First-principles data

When Ga2AlSb3 [P3m1] is calculated with r2SCAN meta-GGA, the calculated electronic band gap is 0.56 eV.

Experimentally, PbFe0.5Nb0.5O3 (perovskite, Cm) has a band gap of 2.55 eV (powder, UV-Vis spectroscopy). We ran B3LYP on Pb2FeNbO6 [Pmm2] (spins alternating (100) planes) and found that its calculated electronic band gap is 3.20 eV.

We ran SCAN on AlGaPAs [Pmc21] (at p = 1 GPa) and found that its calculated electronic band gap is 1.37 eV.

We ran HSE06@PBE on Ge6SeTe5 [Cm] (+2% biaxial strain in the (001) plane) and found that its calculated electronic band gap is 0.57 eV.